As measured, W (Im-3m) has a volume of 15.85 Å³/atom (diffraction). According to PET-OMat-S (machine-learned potential), tungsten (W) (space group Fd-3m) has a volume per atom of 16.8 Å3/atom.

According to DFT (PBEsol), the Au-Al compound Au3Al (space group Immm) has a volume per atom of 16.7 Å3/atom.

At the MACE-MPA-0 (machine-learned potential) level, the Cr-Ru-Ir compound CrRu2Ir6 (space group C2/m) (-0.8% biaxial strain parallel to (001)) shows a volume per atom of 13.9 Å3/atom.

According to DFT (PBEsol), Ag3Rh3Cu6Al4 (space group Cm) has a volume per atom of 13.5 Å3/atom.

According to DFT (PBEsol), Bi1 In2 N1 (space group P4/nmm) has a volume per atom of 21.5 Å3/atom.

At the hybrid DFT (HSE06) level, C6 Co1 Cs2 N6 Na1 (space group Fm-3m) (+2.4% biaxial strain parallel to (001)) shows a volume per atom of 21.4 Å3/atom.

At the DFT (r2SCAN) level, the Pt-Ni compound Pt5Ni (space group P4/mmm) (magnetic ordering: ferromagnetic) (remark: doubtful) shows a volume per atom of 14.6 Å3/atom.

As measured, C5H4O3 (P21/c) at ambient pressure has a volume of 10.32 Å³/atom (293 K, diffraction). At the MACE-MPA-0+D3(BJ) (machine-learned potential) level, C5H4O3 (space group P21/c) (at 8 GPa) shows a volume per atom of 8.1 Å3/atom.

According to DFT (PBEsol), the rubidium silver ruthenium chloride RbAgRuCl6 (space group P312) has a volume per atom of 29.2 Å3/atom.

At the DFT (r2SCAN) level, the barium lanthanum ruthenium oxide BaLaRu2O6 (space group P4/mmm) shows a volume per atom of 12.7 Å3/atom.

At the hybrid DFT (HSE06) level, Sr2BiSbO2Te3 (space group Cm) shows a volume per atom of 28.0 Å3/atom.

At the DFT (PBEsol) level, the lead cadmium tin selenide PbCdSn2Se4 (space group Imma) shows a volume per atom of 25.9 Å3/atom.

According to BEEF-vdW, MgCuZn2O4 (space group I-42m) (at 2 GPa) has a volume per atom of 12.2 Å3/atom.

According to SevenNet-l3i5 (machine-learned potential), Ti2CrRu (space group Fm-3m) has a volume per atom of 14.5 Å3/atom.

At the DFT (r2SCAN) level, Al5BNP3As2 (space group Pm) (+1% biaxial strain in the (100) plane) shows a volume per atom of 17.9 Å3/atom.

According to PET-OMat-S (machine-learned potential), the cobalt hafnium silicide Co2Hf3Si4 (space group C2/m) has a volume per atom of 15.1 Å3/atom.

According to TPSS, the Sr-Ag-Ga compound SrAg2Ga3 (space group P6/mmm) has a volume per atom of 20.1 Å3/atom.

Measurements on SiS2 (Ibam) find a volume of 24.65 Å³/atom (diffraction). According to SevenNet-0+D3(BJ) (machine-learned potential), orthorhombic silicon disulfide (space group Ibam) has a volume per atom of 23.7 Å3/atom.

At the DFT (r2SCAN) level, Br1 F2 Rb1 (space group R-3m) shows a volume per atom of 26.9 Å3/atom.

According to SevenNet-l3i5 (machine-learned potential), WIn2OF5 (space group I4mm) has a volume per atom of 20.9 Å3/atom.

According to BLYP+D3, Cl2 O1 Se1 (space group P2_1/m) (under 0.5 GPa pressure) has a volume per atom of 22.5 Å3/atom.

According to SCAN+rVV10, the niobium molybdenum rhenium selenide Nb2MoReSe8 (space group P3m1) has a volume per atom of 21.4 Å3/atom.

At the hybrid DFT (HSE06) level, MgAgAlSe3 (space group Cm) shows a volume per atom of 25.3 Å3/atom.

According to BEEF-vdW, the platinum copper phosphide Pt5CuP (space group P4/mmm) (under uniaxial strain of +2.4% in the [100] direction) has a volume per atom of 15.5 Å3/atom.